At the SCAN+rVV10 level, Ga4B2N4AsP in Cm shows an enthalpy of formation of -0.5 eV/atom. At the r²SCAN level, LaY3Sb2Se2 in Pm (-1.5% (100) biaxial strain) (remark: without LO-TO splitting) shows a maximum zone-center phonon frequency (no LO-TO splitting) of 190 cm-1. According to HSE, Hf2ZrSe6 in Cm has a calculated energy gap of 1.2 eV. At the r²SCAN level, ScLiSe2 in R3m shows a volumetric mass density of 3.828 g cm⁻³, an average nearest-neighbor distance of 2.573 Å, an a of 3.875 Å, a c of 21.00 Å and an average distance from the Li site to its 4 nearest neighbors of 2.610 Å. At the r2SCAN+rVV10 level, SrPb3O4 in I4mm shows an enthalpy of formation of -1.6 eV/atom. According to HSE, SrAu2Si2 in I4/mmm (cell parameters taken from LaAu2Si2) (remark: without LO-TO splitting) has a maximum zone-center phonon frequency (no LO-TO splitting) of 403 cm-1. According to r²SCAN, CaInAl in P-62m has a ρ(300 K) of 38 micro-ohm cm. According to r²SCAN, Y6SnSiC2 in Fm-3m has an electronic DOS in a window of about ±0.4 eV centered on the Fermi energy of 0.404 states/eV per atom. At the r²SCAN level, FrK2I2Br in Cm (cell parameters taken from FrRb2I2Br) shows a calculated energy gap of 4.1 eV. At the GGA-PBEsol level, AgIn4AlTe8 in P-42m shows an elastic stiffness constant C33 of 36.98 GPa, an elastic stiffness constant C44 of 18.01 GPa, a Poisson's ratio (Hill) of 0.281, a vL (polycrystal) of 2.835 km s⁻¹, a polycrystalline shear wave velocity of 1.563 km s⁻¹ and a Debye temperature from elastic wave velocities of 160.7 K. At the r2SCAN0 level, CsNbO3 in R3m shows a calculated lowest direct bandgap of 6.174 eV. At the r²SCAN level, Sc4SiSe3 in I4/mmm (uniaxial [100] strain of +2%, laterally clamped) shows an average nearest-neighbor distance of 2.684 Å, a shortest Si–X distance (X in the first shell) of 2.615 Å and a d_max from Si to its first coordination shell of 2.779 Å. According to HSE, K6Hg3O in C2/m (at 2 GPa) has a calculated energy gap of 0.0 eV. According to TM, InAl2PAs2 in P3m1 has a cell volume per atom of 23 Å³ per atom. According to vdW-DF2, Ba2LaTaO6 in R-3 has a lowest optical phonon frequency at Γ (imaginary shown as negative) of 35.04 cm-1. At the r²SCAN level, PtRu in R-3m (cell parameters taken from PtCu) shows an average nearest-neighbor distance of 2.640 Å and an average distance from the Ru site to its 12 nearest neighbors of 2.681 Å. At the LDA (VWN) level, beta-manganese monoboride shows a calculated energy gap of 0.0 eV. In the lab, it shows a band gap of 0 eV (a metal, no gap). According to r2SCAN+D3(BJ), Cd2Mg4S5Se in R3m has a cell volume per atom of 24 Å³ per atom. At the DFT-LDA level, TiNiSi in P4/nmm shows a calculated energy gap of 0.0 eV. According to r²SCAN, CdZn3SeTe3 in Amm2 (+1% (010) biaxial strain) has an a of 4.374 Å, a lattice constant b of 8.566 Å, a c of 12.37 Å, a volumetric mass density of 5.519 g cm⁻³, an average nearest-neighbor distance of 2.587 Å and a shortest Cd–X distance (X in the first shell) of 2.677 Å. At the HSE level, hexagonal tungsten silicide in P6_222 shows a calculated energy gap of 0.5 eV. Experimentally, WSi2 (hexagonal, P6222) has a band gap of 0.4 eV (film, thermal gap from intrinsic region above 800 K, metastable phase, sheet resistivity vs temperature). According to HSE12s, LaAgNiZn in R3m has an elastic stiffness constant C13 of 50.30 GPa, an elastic stiffness constant C33 of 96.32 GPa, an elastic stiffness constant C44 of 20.46 GPa, a Poisson's ratio (Hill) of 0.353, a vL (polycrystal) of 3.683 km s⁻¹ and a polycrystalline shear wave velocity of 1.754 km s⁻¹. At the r²SCAN level, ScNbS4 in P2/c shows an average distance from the S site to its 3 nearest neighbors of 2.511 Å. According to PBEsol0, rhombohedral bismuth iron oxide (-2% (0001) biaxial strain) has a cell volume per atom of 12 Å³ per atom. As measured, unstrained BiFeO3 (R3c) has a volume of 12.36 Å³/atom (296 K, diffraction). At the PET-OMAD-S (machine-learned potential) level, CuAuSn in I4/mmm shows a cell volume per atom of 18 Å³ per atom. At the HISS level, Ti3AuN in Pm-3m (+3% (001) biaxial strain) (remark: doubtful: the cells may be in different spin or electronic states, so their differences needn't come from the stated change) shows an electronic DOS in a window of about ±0.2 eV centered on the Fermi energy of 0.199 states/eV per atom, a spin polarisation of the electronic states near the Fermi level of 0.83 %, a highest spin moment of any atom of 0.671 μ_B and a strain energy of -26.31 meV/atom. At the HSE level, MgAs2O6 in P-31m (-0.8% [11-20] uniaxial strain) shows a calculated lowest direct bandgap of 5.696 eV, a strain energy of 0.659 meV/atom and a σ (uniaxial, tension positive) of -2.645 GPa. According to MACE-MPA-0 (machine-learned potential), Mg2Cu3S4Te in R3m has an elastic stiffness constant C44 of 6.23 GPa, a Poisson's ratio (Hill) of 0.393, a vL (polycrystal) of 4.145 km s⁻¹, a polycrystalline shear wave velocity of 1.740 km s⁻¹ and a Debye temperature from elastic wave velocities of 209.8 K. At the vdW-DF2 level, BaSrTa2O6 in P4/mmm shows an enthalpy of formation of -3.2 eV/atom. At the GGA-PBEsol level, magnesium orthogermanate (Mg2GeO4) in Cmc2_1 shows an average electron effective mass of 0.32 m_e. According to PBEsol on HSE06 bands with spin–orbit coupling, ordered Mg0.5Zn0.5Se in R3m (remark: doubtful) has an electron mobility averaged over all directions at room temperature of 470.7 cm²/(V s), a 300 K electron mobility parallel to the basal plane of 491.0 cm²/(V s), a c-axis component of the electron mobility tensor at room temperature of 430.1 cm²/(V s), an average electron mobility μe parallel to the strain plane at room temperature of 491.0 cm²/(V s), an electron mobility perpendicular to the strained plane at room temperature of 430.1 cm²/(V s) and a μh (300 K, directional average) of 33.13 cm²/(V s). According to HSE, B4PAsSb2 in R3m (+0.5% [11-20] uniaxial strain) has a cell volume per atom of 15 Å³ per atom.